- L10 FePt (space group P4/mmm): r2SCAN meta-GGA bulk modulus B 218 GPa [experiment: FePt (L1_0 tetragonal, P4/mmm): bulk modulus = 231 GPa (300 K, high-pressure synchrotron powder XRD)]
- Sc5Zr2Ta3Os10 (10-2) surface (space group C2/m): r2SCAN meta-GGA E_vac − EF 4.40 eV
- Li2(NH3)Te (space group C2/m): G0W0 from r2SCAN calculated Eg^QP (G₀W₀) 4.15 eV
- Nb2IF4 (space group Im-3m): r2SCAN+rVV10 bulk modulus B 28 GPa
- GaVO4 (space group C2/m): DFT (PBEsol) magnetic moment per atom 0.00 μ_B/atom
- ordered OsSn0.5Si1.5 (space group C222_1): r2SCAN meta-GGA magnetic moment per atom 0.00 μ_B/atom
- Sr2BiVO6 (130) surface (space group Cmc2_1): r2SCAN meta-GGA E_surf 0.55 J/m2
- K2SbOF5 (20-1) surface (space group Cm): r2SCAN+rVV10 E_surf 0.28 J/m2